C2H8Co2O8P2 (P21/c): calculated and measured properties

### Volume
| source | value | notes |
|---|---|---|
| r2SCAN+rVV10 | 9.1 Å³/atom | calculated |
| measured | 9.31 Å³/atom | 293 K, diffraction |